Calculated properties

crystal	symmetry	system	method	remark	result	observed
ordered In0.25Sc0.25Al0.5N	P3m1	-	GW (G0W0@PBE)	-	calculated band-gap energy 2.62 eV	-
LiSrGaP2	I-4m2	-	PET-OMat-S (machine-learned potential)	-	min. optical phonon freq. at Γ (imag. as negative) 76.12 cm⁻¹	-
Ti2HfCN2	Imm2	+0.5% uniaxial strain along [100]	PBEsol	-	mean atomic volume 10.3 Å³ per atom	-
wurtzite CdTe	P63mc	started as Cmc21	PBEsol	-	mean atomic volume 34.2 Å³ per atom	CdTe (F-43m): volume = 34.01 Å³/atom (diffraction)
ordered Hf0.5Zr0.5NbO4	P2	using the HfZrTi2O8 cell parameters	r2SCAN	-	mean nearest-neighbour (NN) spacing 1.964 Å; mean Nb-site bond distance (CN = 6) 2.026 Å	-
SnSiO4	P2	-	MACE-MPA-0+D3(BJ) (machine-learned potential)	-	min. optical phonon freq. at Γ (imag. as negative) 59.42 cm⁻¹	-
CuBi2LaSe5	P3m1	-	r²SCAN+D4	doubtful: the gap is so narrow that the bands may be crossed or inverted	calculated lowest direct band-gap energy E_dir 0.071 eV	-
CrGeTe3	R-3	-	rev-vdW-DF2	-	mean atomic volume 27.8 Å³ per atom	volume = 27.36 Å³/atom (270 K, diffraction)
TiNb4Ru5	P4/mmm	-	LDA	-	mean atomic volume 15.0 Å³ per atom	-
willemite-II Si3N4	I-43d	(001) biaxial strain, ε_∥ = +2%, ε_⊥ = 0	PBE0@PBE	-	calculated band-gap energy 6.08 eV	unstrained Si3N4 (amorphous): band gap = 5.0 eV (approximate value)
TlGaPAs	Pmm2	ε_biax = -1.5% in the (001) plane	MACE-MPA-0 (machine-learned potential)	-	min. optical phonon freq. at Γ (imag. as negative) 45.86 cm⁻¹	-
CoCuSi2	Pmc21	ε_biax = +1% in the (001) plane	PBEsol	-	distance from silicon to the furthest atom in its first coordination sphere 2.642 Å; out-of-plane strain ε_⊥ for the (001) orientation -0.906 %	-
ScCu2InO4	C2/m	(010) biaxial strain, ε_∥ = -4.5%, ε_⊥ = 0	PBEsol	-	mean nearest-neighbour (NN) spacing 1.844 Å; shortest In nearest-neighbour distance 2.103 Å; distance from indium to the furthest atom in its first coordination sphere 2.106 Å	-
TaNb2C3	C2/m	-	r2SCAN	-	mean C-site bond distance (CN = 6) 2.238 Å	-
BaMnCoAs2	I-4m2	-	SevenNet-0 (machine-learned potential)	-	formation energy -0.62 eV per atom	-
zinc-blende AlP	F-43m	-4.5% uniaxial strain along [110], other dimensions held	r²SCAN+D3(BJ)	without LO-TO splitting	ω_max(Γ) 473 cm⁻¹	unstrained AlP (zincblende, F-43m): zone-centre TO phonon = 54.5 meV